- zinc blende ZnSe [F4̄3m]: LDA+U (remark: without LO-TO splitting) ω_max(Γ) 220 cm^-1 [lab value: highest zone-centre phonon = 205 cm⁻¹ (zinc blende, powder, 300 K, Raman scattering)]
- InGa₃Al₂N₆ [Pmm2]: PET-OMAD-S (machine-learned potential) θD from the mean sound velocity 595.0 K
- NaHf2N3 [P-3m1]: PET-MAD-S 1.6 (machine-learned potential) wavenumber of the lowest-lying optical phonon at the Brillouin zone centre (negative if imaginary) 69.56 cm^-1
- Ni₃PdIn₄ [Im3̄m]: DFT-r2SCAN (remark: without LO-TO splitting) ω_max(Γ) 207 cm^-1